Computed values

Crystal	Space group	Case	Method	Remark	Result	experimental value
Co3S4 (cobalt sulfide)	Fd-3m, No. 227	-	RPBE	-	cell length a 9.455 angstrom	a = 9.401 Å (linnaeite, spinel type, 298 K, X-ray diffraction)
wurtzite ZnO	P63mc	-	revPBE	of the electrons alone, at long wavelengths	refr. index 2.27; double refraction 0.0155	refractive index = 2.013 (zincite, at 589 nm), size of the birefringence = 0.016 (zincite, at 589 nm, uniaxial positive)
α-NiS	P63/mmc	-	B3LYP	-	cell length a 3.540 angstrom; c lattice constant 5.615 angstrom	a = 3.43 Å (β, hP4)
OsO2 (osmium oxide)	P42/mnm, No. 136	-	rev-vdW-DF2	-	cell length a 4.481 angstrom; c lattice constant 3.209 angstrom	a = 4.51, c = 3.19 Å (tetragonal)
Cu3N (copper nitride)	Pm-3m, No. 221	-	LAK	without LO-TO splitting	maximum zone-center phonon frequency (no LO-TO splitting) 632 1/cm	Cu3N (cubic anti-ReO3, Pm-3m): highest zone-centre phonon = 629.1 cm⁻¹ (film, FTIR reflectivity and transmissivity)
intermetallic CePt2	Fd-3m, No. 227	-	revTPSS	-	formation energy from the elements -0.95 eV per atom	-
Sm2O3 (samarium oxide)	C2/m, No. 12	-	hybrid DFT (HSE06)	4f levels left out	calculated minimum direct energy gap 5.40 eV	Sm2O3 (B-form, C2/m): optical gap = 5.04 eV (film, 298 K, UV absorption edge)
CeWO4Cl	Pc	on the r2SCAN+U structure	LC-ωPBE	-	calculated minimum direct energy gap 8.73 eV	-
LiIO3	P63	-	HSE06+D3	-	high-frequency dielectric constant ε∞ 3.44	electronic permittivity = 3.06 (along c, measured optical dielectric tensor)
nickelphosphide (Ni3P)	-	-	LAK	-	Ni spin moment 0.00 μ_B	-
CsLu7Se11 (cesium lutetium selenide)	Cmce, No. 64	-	DFT-LDA	-	formation energy from the elements -1.81 eV per atom	-
rock-salt ThN	-	-	revTPSS	-	volume per atom 17.1 A^3/atom	volume = 17.01 Å³/atom (diffraction)